Simulation summary

Crystal & Symmetry & Case & Functional & Remark & Result & measured \\
\hline
TiNiPb & Cmcm & - & r²SCAN & doubtful: the average over energy may be far from the value at the Fermi level itself, and can even change the other way & density of states within about 0.4 eV of the Fermi level 0.794 states/eV per atom & - \\
orthorhombic Ni3PdFe3Mn & Imm2 & - & OFR2 & - & net moment 1.69 μB per atom & - \\
tetragonal Cr2Mo3C2N3 & I4mm & - & GGA-PBEsol & - & volume 9.5 Å³ per atom & - \\
NiTa2O6 & P42/mnm & - & r2SCAN+rVV10 & - & largest spin moment on one atom 1.677 μB & ordered moment = 1.93 μB (for Ni, at 2 K, by neutron diffraction, on a powder) \\
orthorhombic Sn2AuSr & Cmcm & -2% uniaxial strain along [100] & r²SCAN & - & longest distance from Au to its first shell of neighbours 2.830 Å; mean transverse strain 0.563 % & - \\
tetragonal Mo3Si2 & P4/mbm & - & r2SCAN+D3(BJ) & - & volume 14.0 Å³ per atom & - \\
NbMo3CN3 & P3m1 & +1.6% biaxial strain in the (0001) plane & r²SCAN & - & strain normal to the (0001) plane -0.912 % & - \\
NbPtS2Se2 & Pm & at 1 GPa & r2SCAN+D3(BJ) & - & density of states within about 0.2 eV of the Fermi level 0.490 states/eV per atom & - \\
Ag4Ge & P4/nbm & - & PET-OMAD-S (machine-learned potential) & - & elastic constant C44 26.38 GPa; Poisson's ratio (Hill average) 0.425; longitudinal speed of sound in a polycrystal 3.511 km/s; transverse speed of sound in a polycrystal 1.265 km/s; elastic Debye temperature 164.4 K & - \\
triclinic C7H7Cl2CuN7 & P-1 & - & DD-r2SCANH & - & calculated band gap 4.45 eV & - \\
A15 Nb3Ge & Pm-3n & - & SG4 & - & bulk modulus 189 GPa & - \\
orthorhombic Sr2BaO3 & Immm & Immm order & HSE & - & calculated band gap 3.91 eV & - \\
BaLi2Ga & R-3m & on the lattice of BaCu2Ga & r²SCAN & - & mean distance to the nearest neighbour 2.704 Å; mean distance from the Li site to its 6 nearest neighbours 2.571 Å & - \\
Zr6CuSn & Pm-3 & - & r²SCAN & - & volume 21.2 Å³ per atom & - \\
FeCoPd6 & P4/mmm & -2.25% biaxial strain in the (001) plane & HSE03 & - & net moment 0.97 μB per atom & - \\
monoclinic V5MgO12 & C2 & -2% uniaxial strain along [100] & r²SCAN & - & volume 13.2 Å³ per atom & - \\